DFT results

With PBE+D3, we obtain for ordered Sb2Se0.5S2.5 (Cm) a theoretical smallest direct gap of 0.238 eV.
With DFT (PBE), we obtain for wurtzite gallium nitride(10-10) (5.5 Å thick) a theoretical smallest direct gap of 2.185 eV. In experiments on bulk GaN (2H, P63mc), the band gap is 3.5 eV (2 K, gap at Gamma).
With DFT (PBE), we obtain for the (001) surface plane of molybdomenite (lead selenite) (19.2 Å thick) (remark: doubtful: the cells may differ in a second way, such as a distortion that only some of them made, so their differences needn't come from the stated change) a theoretical smallest direct gap of 3.187 eV. Experiment gives bulk PbSeO3 (P21/m) a band gap of 3.17 eV.
With HSE06@PBE, we obtain for LuF3 (lutetium fluoride) (P-3m1) a theoretical smallest direct gap of 10.12 eV.
With HSE06 hybrid DFT, we obtain for a film with its surfaces parallel to the (11-20) planes of AlSb (aluminum antimonide) (approximately 11 Å thick, with As on the outermost Sb sites) a theoretical smallest direct gap of 1.971 eV.
With DFT-LDA, we obtain for WMoS4 (Pmmn) a theoretical smallest direct gap of 1.387 eV. When WMoS4 (alloy, P63/mmc) is measured, the smallest direct gap is 1.85 eV (photoluminescence).
Calculations on ordered Mg0.6Cd0.4O(010) (Immm) (8.9 Å thick) with DFT (PBE) yield a theoretical smallest direct gap of 1.718 eV.
With PBE+D3(BJ), we obtain for a free-standing 2D crystal of InTe (indium monotelluride) (P63/mmc) (3-layer-thick film) a theoretical smallest direct gap of 0.870 eV. When InTe (P63/mmc) is measured, the band gap is 2.1 eV (film, 1 layer, scanning tunnelling spectroscopy).
Calculations on AlInGa4P4As2 (Cm) with HSE06@PBE yield a theoretical smallest direct gap of 2.052 eV.
With r2SCAN meta-GGA, we obtain for the (001) surface plane of PbWS4 (lead tungsten sulfide) (I41/a) (7.8 Å thick) a theoretical smallest direct gap of 1.176 eV.
Calculations on the (001) surface plane of cassiterite (tin dioxide) (9.6 Å thick) with vdW-DF-cx yield a theoretical smallest direct gap of 0.631 eV. As measured, bulk SnO2 (P42/mnm) has a band gap of 3.5 eV (approximate).
Calculations on the (10-10) surface of GaF3 (R-3c) (5.7 Å film) with HSE06@PBE yield a theoretical smallest direct gap of 6.009 eV. Experimentally, bulk GaF3 (R-3c) has a band gap of 9.8 eV.
Calculations on a (100) film of BaHCl (about 9 Å thick, with Sr for the outermost Ba) with HSE06@PBE yield a theoretical smallest direct gap of 5.224 eV.
Calculations on Cl2ITl3(11-20) (P-6m2) (9.2 Å thick) with PBE0@PBE yield a theoretical smallest direct gap of 4.053 eV.
Calculations on a (110) film of CdSe (about 9 Å thick) with HSE06@PBE yield a theoretical smallest direct gap of 2.051 eV.
Calculations on AsO6PbSb(11-20) (P312) (5.2 Å thick) with r2SCAN meta-GGA yield a theoretical smallest direct gap of 3.358 eV.
With HSE06@PBE, we obtain for a free-standing 2D crystal of AsBrMo (R3m) (1 monolayer) a theoretical smallest direct gap of 1.467 eV.
With HSE06@PBE, we obtain for rhombohedral lanthanum oxyfluoride(0001) (R-3m) (20.1 Å thick) a theoretical smallest direct gap of 6.371 eV.
With rVV10, we obtain for a (110) film of LiZnN (about 10 Å thick) a theoretical smallest direct gap of 0.469 eV.
Calculations on ordered Ga0.8Al0.2Sb(11-20) (R3m) (6.6 Å thick) with DFT (PBE) (remark: doubtful: the gap is so narrow that the bands may be crossed or inverted) yield a theoretical smallest direct gap of 0.449 eV. As measured, Ga0.8Al0.2Sb (alloy, F-43m) has a band gap of 0.94 eV (300 K, cast ingot, p-type 8.6e17 to 2.8e18 cm-3, optical).
Calculations on rutile-type silica(100) (6.3 Å thick) with DFT (PBE) yield a theoretical smallest direct gap of 4.728 eV. When bulk SiO2 (P42/mnm) is measured, the optical gap is 8.75 eV (single crystal, 290 K, optical absorption threshold).
Calculations on β-germanium nitride (P63/m) with GLLB-SC yield a theoretical smallest direct gap of 3.667 eV.
With r2SCAN meta-GGA, we obtain for the (10-10) surface plane of AgHF2 (silver bifluoride) (R-3m) (7.8 Å thick) a theoretical smallest direct gap of 0.468 eV.
Calculations on the (001) surface plane of CdSnO3 (cadmium metastannate) (Pnma) (11.1 Å thick) with LAK yield a theoretical smallest direct gap of 1.253 eV. In experiments on bulk CdSnO3 (Pnma), the band gap is 3.0 eV (powder).